Simulation summary

monoclinic C4S6 in P21/c (-1% isotropic strain within the (010) plane) was studied in DD-RSH-CAM, where its calculated energy band gap equals 3.30 eV.
monoclinic HfTaTeSSe2 in C2/m (-1.6% isotropic strain within the (010) plane) was studied in rev-vdW-DF2, where its calculated energy band gap equals 0.00 eV.
Within M06-HF, tetragonal Pb2Mg2SSe3 in P4mm (external pressure of 1.5 GPa) is found to have a calculated energy band gap of 6.03 eV.
Within HSE, monoclinic Sn2SiSe3S in Cc is found to have a calculated energy band gap of 1.88 eV.
Within vdW-DF-cx, MoSn2S5Se in Cm is found to have a calculated energy band gap of 0.00 eV.
In the lab, unstrained ZrSe3 (P21/m) shows a band gap of 1.1 eV (single crystal, 295 K, optical absorption). Within HSE06+D3(BJ), monoclinic zirconium triselenide (ZrSe3) in P21/m ((001) in-plane biaxial strain of +3%, no out-of-plane cell relaxation) is found to have a calculated energy band gap of 1.38 eV.
Measurements on Ta2O5 (phase not stated) find a band gap of 3.9 eV. B-tantalum pentoxide in C2/c was studied in evGW@r2SCAN, where its calculated energy band gap equals 5.30 eV.
Within HSE06+D3(BJ), orthorhombic C2H6Te2 in P212121 is found to have a calculated energy band gap of 3.00 eV.